Calculated properties

Formula & Space group & System & Theory & Remark & Result & observed \\
\hline
monoclinic Pb$_{5}$Se$_{2}$Te$_{3}$ & C2/m, no. 12 & $\mathrm{Li_{Pb}}$ (next to 6 Se), 1 of 15 replaced & PBEsol & - & substitutional energy -0.34 eV & - \\
Pt4Au & I4/m & (110) surface, 13.3 Å film & PBEsol & - & vacuum work function 5.37 eV & - \\
cubic AuNi$_{4}$Yb & F$\bar{4}$3m, no. 216 & neutral $\mathrm{v_{Ni}}$, periodic cell with 24 atoms & PBEsol+SOC & doubtful; 4f moments left out & average DOS within approximately ±0.4 eV of the Fermi level 1.375 states/eV per atom; net magnetic moment of the simulation cell (spin only) 3.958 μB; largest on-site spin moment 0.333 μB; magnitude of the largest atomic orbital magnetic moment 0.039 μB & - \\
Y4InS3 & I4/mmm & - & PET-MAD-S 1.6 (machine-learned potential) & - & mean atomic volume 23.7 Å³/atom & - \\
Cu2BiInSe4 & I-42m & neutral Se vacancy, 32-atom cell, from the pure elements & MACE-MPA-0 (machine-learned potential) & - & E$_{f}$ 1.35 eV & - \\
Sc4TaPN4 & Immm & - & PBEsol & - & mean atomic volume 12.2 Å³/atom & - \\
orthorhombic In$_{4}$IrLa & Pmma, no. 51 & - & SOGGA & doubtful: it includes the strain energy of another functional's geometry & E$_{f}$ -0.44 eV atom⁻¹ & - \\
CCuNb$_{2}$ MAX phase & - & $\mathrm{Mo_{Nb}}$, 1 of 16 replaced & r2SCAN & - & lattice parameter along the a axis 3.129 Å; c 13.09 Å; ⟨d$_{NN}$⟩ (dopant site, 3-fold coordination) 2.094 Å; volume change per atom -0.580 % & - \\
tetragonal CoMoNb$_{2}$ & P4/mmm, no. 123 & - & PBEsol & - & average DOS within approximately ±0.2 eV of the Fermi level 0.928 states/eV per atom; ⟨v$_{F}$⟩ 3.044 10⁵ m/s; largest on-site spin moment 0.000 μB & - \\
chalcopyrite-type zinc germanium phosphide & - & $\mathrm{Bi_{Ge}}$, 1 of 16 replaced & MS1 & - & computed widest DOS gap near the Fermi level E$_{F}$ 0.727 eV; computed gap between the highest occupied and lowest unoccupied levels 0.000 eV & undoped ZnGeP2 (I-42d): band gap 2.0 eV (single crystal, absorption edge and electroreflectance) \\
monoclinic AlGa$_{2}$Ir$_{2}$La$_{2}$ & Cm, no. 8 & - & PBEsol & - & average DOS within approximately ±0.4 eV of the Fermi level 0.575 states/eV per atom; Voigt–Reuss–Hill shear modulus 42.54 GPa; Hill Young's modulus E$_{H}$ 112.8 GPa; maximum zone-centre phonon frequency ω$_{max}$ of the modelled cell 306.2 1/cm; ΔH$_{mix}$ relative to La$_{2}$Ir$_{2}$Al$_{3}$ (C2/m) and La$_{2}$Ir$_{2}$Ga$_{3}$ (C2/m) 3.335 meV per atom; polycrystalline Poisson's ratio ν (Hill average) 0.326 & - \\
tetragonal Ag$_{2}$Mg$_{6}$Sr & P4/mmm, no. 123 & $\mathrm{Y_{Sr}}$, 1 of 4 replaced & LAK & doubtful: it includes the strain energy of another functional's geometry & substitutional energy 0.29 eV & - \\
orthorhombic barium disilicide & Cmmm, no. 65 & - & r2SCAN & - & average DOS within approximately ±0.4 eV of the Fermi level 0.519 states/eV per atom & - \\
tetragonal CCaNNi & P4/nmm, no. 129 & - & PBEsol & without LO-TO splitting & top zone-centre optical mode 1351 1/cm & - \\
Zr4Ag3Pd5Sn4 & P-43m & - & SCAN & doubtful: it includes the strain energy of another functional's geometry & E$_{f}$ -0.56 eV atom⁻¹ & - \\
Ti3N & R-3c & (10-10) surface, 7.3 Å film & LDA & doubtful: it includes the strain energy of another functional's geometry & surface energy 2.72 J/m2 & - \\